DFT results

Sn$_{3}$SiS$_{8}$ [C2/m, No. 12]
functional: PBE+D3(BJ)
formation energy per atom: -0.57 eV/atom

RhPd2, (0001) film, about 14 Å thick ({111} on the underlying cubic axes), with Ni for the outermost Pd
functional: DFT-PBE
average nearest-neighbour interatomic distance: 2.611 Å
out-of-plane distance between the outermost atoms: 10.79 Å
d$_{NN}$ between a substituted site and the rest of the film: 2.533 Å

demicheleite-(I) (BiSI), (010) surface, 8.4 Å film
functional: DFT-PBEsol
VBM depth below vacuum: 6.03 eV
measured: BiSI (Pnma): ionisation energy 6.1 eV (approximate; BiOI contamination observed on sample surface)

CuSe [P4/nmm, No. 129], neutral vacancy on the selenium sublattice (V$_\text{Se}$), 32-atom cell, Se-rich
functional: optB88-vdW
remark: doubtful: it includes the strain energy of another functional's geometry
formation energy E$_{f}$: 1.52 eV

CdCl$_{2}$ [R$\bar{3}$m, No. 166], isolated sheet, 3 layers
functional: DFT (LDA)
calculated lowest direct bandgap: 3.403 eV
measured: bulk CdCl2 (R-3m): band gap 6.4 eV (single crystal, near-normal-incidence reflectance)

Ti$_{8}$C$_{5}$ [R$\bar{3}$m, No. 166], neutral vacancy on the carbon sublattice (V$_\text{C}$) (site 3 of 3), 26-atom cell
functional: DFT-PBE
average displacement of first-nearest-neighbor atoms away from the defect site: 0.065 Å
greatest distance moved by any host atom: 0.073 Å

Cu$_{2}$As [P4/nmm, No. 129], (001) surface, 11.9 Å film
functional: revPBE
work function Φ: 4.60 eV

TiMoN$_{2}$ [C2/m, No. 12], vanadium substitutional on molybdenum (site 3 of 3), 1 in 8
functional: DFT (r2SCAN)
substitution energy: -1.24 eV

ZnSnO$_{3}$ [C2/m, No. 12], (100) surface, 12.6 Å film
functional: DFT-PBE
VBM depth below vacuum: 6.16 eV

Ga$_{2}$Al$_{3}$P$_{4}$As [R3m, No. 160]
functional: DFT-PBE
harmonic average of the effective mass of holes over crystal directions: 0.241 m_e
Hill-averaged shear modulus G$_{H}$: 46.85 GPa
modulus of elasticity (Hill average): 116.9 GPa
second-order elastic constant C$_{11}$: 148.5 GPa
second-order elastic constant C$_{12}$: 46.49 GPa

Cs$_{4}$Au$_{6}$S$_{5}$ [P31m, No. 157]
functional: HSE06@PBE
calculated widest DOS gap near the Fermi level E$_{F}$: 3.118 eV
calculated highest occupied to lowest unoccupied eigenvalue gap: 3.118 eV

Cs$_{2}$SiCl$_{2}$F$_{4}$ [I4/mmm, No. 139]
functional: SevenNet-l3i5 (machine-learned potential)
remark: doubtful: it relaxed to a cell whose proportions differ from the given one's by over 8%
formation energy per atom: -2.65 eV/atom